First-principles data

* alpha-Li2O, [001] axis strained uniaxially by +1%: PET-MAD-S 1.6 (machine-learned potential) volume 8 Å³/atom [observed: unstrained Li2O (Fm-3m): volume = 8.23 Å³/atom (diffraction)]
* CaIn2Se4 (No. 97): r2SCAN (remark: without LO-TO splitting) highest zone-center phonon 248 cm-1
* In3Al2P2As3 (No. 160), +1% equibiaxial strain in (0001): PET-OMat-S+D3(BJ) (machine-learned potential) lowest optical phonon at the zone centre (negative if imaginary) 34.98 cm⁻¹
* LaGa3Al (No. 107): LDA volume 20 Å³/atom
* Ca8Zn3Ag (No. 89): HSE06 calculated band gap 0.0 eV
* CdHg4Zn3Te8 (No. 156): PET-OMat-S (machine-learned potential) lowest optical phonon at the zone centre (negative if imaginary) 13.53 cm⁻¹, mean lattice thermal conductivity at 300 K 0.923 W/(m K), lattice thermal conductivity across the c axis at 300 K 1.018 W/(m K), lattice thermal conductivity along the c axis at 300 K 0.731 W/(m K), mean lattice thermal conductivity at 300 K with a single isotope of each element 0.931 W/(m K)
* CaPdO3 (No. 12): PBEsol (remark: doubtful) electron effective mass 2.19 m_e
* MgTaNi2 (Fm-3m): r2SCAN density of states within about 0.2 eV of the Fermi level 0.819 states/eV per atom, mean Fermi velocity 3.406 10⁵ m/s, shear modulus (Hill average) 67.97 GPa, Young's modulus (Hill average) 179.9 GPa, elastic constant C11 233.2 GPa, elastic constant C12 138.6 GPa
* Na2BiH (I4mm): PBEsol formation energy -0.2 eV/atom
* MgB2GeO6 (No. 148), +3% equibiaxial strain in (11-20): r2SCAN calculated smallest direct gap 5.047 eV
* Sb2N4Se3S (Cm): r2SCAN+D3(BJ) density 3.814 g/cm³, mean distance to the nearest neighbour 2.053 Å, lattice constant a 20.15 Å, lattice constant b 3.792 Å, lattice constant c 6.614 Å, β of the conventional cell 101.6 °
* post-perovskite MgGeO3, +0.5% equibiaxial strain in (100): rigid-ion Morse (force field) energy relative to the unstrained cell 0.589 meV/atom, mean in-plane stress, positive in tension 2.003 GPa
* SrInO6I (P312): GAM (remark: without LO-TO splitting) highest zone-center phonon 680 cm-1
* HfZrCSe (No. 160), at the lattice parameters of HfZrCS: r2SCAN density of states within about 0.2 eV of the Fermi level 0.093 states/eV per atom
* MgCdZn2TeSe3 (No. 8), +1.5% [010]/[001] shear strain: PBEsol (remark: without LO-TO splitting) highest zone-center phonon 292 cm-1
* HfCu2 (P6/mmm), +1.5% biaxial strain in the (0001) plane: PET-OMat-S (machine-learned potential) volume 15 Å³/atom